{"compound": "Hf₆Re", "space_group": "P6₃/mmc, #194", "method": "r2SCAN", "volumetric mass density [g cm⁻³]": 13.87, "crystal binding energy relative to isolated atoms [eV per atom]": 6.54, "density of states at the Fermi energy [per eV per atom]": 1.273}
{"compound": "Ti₃VCo₂B₄", "space_group": "Cmmm, #65", "method": "r2SCAN", "formation enthalpy [eV per atom]": -0.78}
{"compound": "Ti₃Mn₂Sn₃", "space_group": "Cmcm, #63", "method": "r2SCAN", "volume [Å³/atom]": 18.3}
{"compound": "BaEuMg2Ag2", "space_group": "Pmn21", "method": "PBE", "largest local moment [Bohr magnetons]": 6.86, "saturation magnetization [T]": 0.00, "absolute value of the spin polarization at E_F [%]": 0.0, "min(E_non-FM) − E_FM [meV per magnetic atom]": -2}
{"compound": "CsTi₂As₂", "space_group": "I4/mmm, #139", "method": "r2SCAN", "volumetric mass density [g cm⁻³]": 4.48, "crystal binding energy relative to isolated atoms [eV per atom]": 4.00, "density of states at the Fermi energy [per eV per atom]": 0.638}
{"compound": "KMn₄O₈", "space_group": "C2/m, #12", "method": "HSE06", "theoretical energy gap [eV]": 1.95}
{"compound": "Heusler Ba₂HgSn", "method": "r2SCAN+rVV10", "net spin moment [μB/atom]": 0.00}
{"compound": "CdZnNCl", "space_group": "Pmm2", "method": "r2SCAN", "volumetric mass density [g cm⁻³]": 5.05, "crystal binding energy relative to isolated atoms [eV per atom]": 2.55}
{"compound": "Ti2Al", "space_group": "P-6m2", "method": "r2SCAN", "net spin moment [μB/atom]": 0.28}
{"compound": "BaSbO₃", "space_group": "C2/m, #12", "method": "r2SCAN", "ion-clamped dielectric constant (r²SCAN)": 5.16}
{"compound": "Mn2SnSe2S2", "space_group": "Cmmm", "method": "r2SCAN", "volumetric mass density [g cm⁻³]": 5.00, "energy relative to the most stable decomposition products [meV per atom]": 54, "crystal binding energy relative to isolated atoms [eV per atom]": 3.72}
{"compound": "LiMnAs", "space_group": "P4222", "method": "r2SCAN", "largest local moment [Bohr magnetons]": 4.12, "saturation magnetization [T]": 0.00, "min(E_non-FM) − E_FM [meV per magnetic atom]": -356, "experiment": "LiMnAs (P4/nmm): ordered moment 3.72 μB (for Mn, at 1.6 K, by neutron diffraction, on a powder)"}